Computed values

(010)-oriented monoclinic Ag1 Cd2 Ga1 Se4 surface (Cm), 4.2 Å slab by HSE06 => computed direct gap Eg,dir 2.699 eV; vs expt.: bulk Ag1 Cd2 Ga1 Se4 (Pmn21): band gap 1.7 eV (293 K, optical absorption edge)
Ag2 Cu2 O6 Te1, (010) slab, ≈9-Å-thick layer with the outermost Cu substituted by Co, indices in the ordered crystal's lattice basis by PBEsol => ionisation energy 4.8 eV
(110)-oriented tetragonal Cu1 Ta1 Zn2 surface (P4mm), 7.9 Å slab by vdW-DF-cx => E_vac − EF 3.9 eV
tetragonal Au2 Nb2 V1 (I4/mmm) by PBEsol => atomic volume 16 A^3/atom
In3Ga2P2As3 (Cm) by r²SCAN => atomic volume 25 A^3/atom
monoclinic Cu6 Ge2 In1 Y6 (C2/m) by r²SCAN => atomic volume 20 A^3/atom
trigonal C2 Mo1 Nb2 Ta1 (P3m1), Zr dopant on a Ta site, substituted fraction x = 1/4 by r²SCAN => substitution energy E_sub 0.1 eV
trigonal Cd1 Pb2 Se2 Te1 (P-3m1) by PBEsol => atomic volume 28 A^3/atom
orthorhombic MgSiN2, Na dopant on a Mg site, substituted fraction x = 1/8 by v2-sregTM => computed maximum gap around the Fermi energy 3.648 eV, computed occupied-unoccupied gap 0.020 eV; vs expt.: undoped MgSiN2 (Pna21): band gap 5.6 eV (X-ray emission and absorption)
Ti2Cu3 (I4/mmm) by PBEsol => density of states within about 0.4 eV of the Fermi energy 0.882 states/eV per atom, near-EF spin polarization 1.47 %, largest local spin magnetic moment μ_spin 0.252 μB
(001)-oriented tetragonal Al2 Mo1 O6 surface (P4_2/mnm), 8.6 Å slab by r²SCAN => ionisation energy 5.6 eV
Sc5Al3 (I4/mmm), (100) surface, 8.7 Å film by r²SCAN => density of states within about 0.2 eV of the Fermi energy 1.184 states/eV per atom
Rb2AgCl7 (C2/m), neutral Cl vacancy (next to 2 Cl), 40-atom cell by DD-RSH-CAM (remark: doubtful) => computed maximum gap around the Fermi energy 1.239 eV, computed occupied-unoccupied gap 1.239 eV
FeRhPdZn (F-43m), (110) surface, 4.2 Å film by PBEsol+SOC => density of states within about 0.2 eV of the Fermi energy 0.759 states/eV per atom, largest local spin magnetic moment μ_spin 3.222 μB, largest orbital moment magnitude on any atom 0.074 μB
NiAgCu4Al2 (R3m), (11-20) surface, 8.3 Å film by HSE06 (remark: doubtful) => density of states within about 0.2 eV of the Fermi energy 0.296 states/eV per atom
SnSb2Te4 (R-3m), Li substituting for Sn, 1 in 4 by optB88-vdW (remark: doubtful: it includes the strain energy of another functional's geometry) => substitution energy E_sub -0.9 eV